Simulation summary

Calculations on the (001) surface of CrB-type CaSi (Cmcm) (9.7 Å film) with r2SCAN meta-GGA yield a work function of 3.48 eV. Calculations on the (110) face of WMoN (I4₁md, #109) (7.5 Å film) with WC yield a work function of 4.34 eV. With r2SCAN meta-GGA, we obtain for the (110) face of MnFePtCo (P4mm, #99) (8.2 Å film) a work function of 4.76 eV. Calculations on the (110) face of CrFeCoSi (F4̄3m, #216) (8.0 Å film) with revPBE (remark: doubtful) yield a work function of 4.48 eV. Experimentally, FePS3 (layered van der Waals crystal, C2/m) has a work function of 4.9 eV ((001) face, UPS). Calculations on a nanosheet of FePS₃ (C2/m, #12) (1 layer) with DFT-LDA yield a work function of 5.38 eV. With DFT (PBE), we obtain for a (110)-oriented film of Li₂AgCd (about 9 Å thick) a work function of 3.77 eV. With DFT (PBEsol), we obtain for the (001) surface of ZrVP (Pnma) (7.8 Å film) a work function of 3.90 eV. With DFT (PBE), we obtain for the (100) surface of NbWSi4 (C2/m) (12.1 Å film) a work function of 4.26 eV. With DFT (PBE), we obtain for the (110) face of MnPtSb (F4̄3m, #216) (4.4 Å film) a work function of 4.41 eV. With rev-vdW-DF2, we obtain for the (112̄0) face of TaW₂N₃ (P6̄m2, #187) (8.7 Å film) a work function of 4.72 eV. With DFT (PBE), we obtain for a (0001)-oriented film of Ti (about 14 Å thick, with Nb for the outermost Ti) a work function of 4.75 eV. With DFT (PBE), we obtain for the (112̄0) face of TlSbTe₂ (R3̄m, #166) (6.7 Å film) a work function of 4.34 eV. Calculations on the (001) face of Zr₂Ag (I4/mmm, #139) (6.0 Å film) with PW91 yield a work function of 3.88 eV. With DFT (PBE), we obtain for a (11-20) film of SrLa (about 8 Å thick) a work function of 2.63 eV. Calculations on the (111) surface of L12 FeNi3 (Pm-3m) (6.0 Å film) with DFT (PBEsol) yield a work function of 5.18 eV. As measured, Te (P3121) has a work function of 4.7 eV (contact potential). Calculations on the (0001) face of trigonal Te (21.8 Å film) with r²SCAN+D4 yield a work function of 4.88 eV. With DFT (PBEsol), we obtain for the (010) face of VMnAlB₂ (Amm2, #38) (7.3 Å film) (remark: doubtful) a work function of 4.43 eV. With r2SCAN meta-GGA, we obtain for the (110) face of Fe₃CoB₂ (Fmm2, #42) (3.5 Å film) a work function of 4.15 eV. As measured, CrSi (P213) has a work function of 3.47 eV (298 K). With r2SCAN meta-GGA, we obtain for the (001) face of FeSi-type CrSi (6.8 Å film) (remark: doubtful) a work function of 4.40 eV. Calculations on the (100) face of LaY₃P₄ (I4/mmm, #139) (8.7 Å film) with DFT (PBE) yield a work function of 3.69 eV. Calculations on the (100) face of FeCoPt (Imm2, #44) (5.3 Å film) with RPBE yield a work function of 4.35 eV. With DFT (PBE), we obtain for the point defect Zn_Sb in a sheet of BiSbSeTe₂ (25% Zn) (remark: doubtful) a work function of 5.36 eV. With DFT (PBEsol), we obtain for the (0001) face of Mg₃Cd (P6₃/mmc, #194) (10.1 Å film) a work function of 3.88 eV. Calculations on the (100) surface of CoCu4 (C2/m) (7.3 Å film) with DFT (PBEsol) yield a work function of 4.77 eV. Measurements on As (R-3m) find a work function of 3.75 eV (photoelectric). With PBE+D3(BJ), we obtain for a nanosheet of arsenolamprite (As) (5 layers) a work function of 4.29 eV. Calculations on the (001) face of Ti₅Te₄ (I4/m, #87) (5.6 Å film) with DFT (PBE) yield a work function of 3.87 eV. Calculations on the (112̄0) face of AgInSn (P3m1, #156) (6.9 Å film) with DFT (PBEsol) yield a work function of 4.11 eV. Calculations on the (010) surface of HfZrTiN3 (Imm2) (4.4 Å film) with r2SCAN meta-GGA yield a work function of 2.57 eV. With r2SCAN meta-GGA, we obtain for the (112̄0) face of ZrTi₂ (P6̄m2, #187) (7.0 Å film) a work function of 4.25 eV. Calculations on the (110) surface of PtCoGeSi (P4mm) (4.6 Å film) with vdW-DF-C09 yield a work function of 5.01 eV. Measurements on WN (phase not stated) find a work function of 5 eV (capacitor top electrode material). With DFT (PBEsol), we obtain for the (11-20) surface of δ-WN (P-6m2) (7.1 Å film) a work function of 4.59 eV. With r²SCAN+rVV10, we obtain for the (001) face of Pd₃B (Pnma, #62) (7.2 Å film) a work function of 4.95 eV.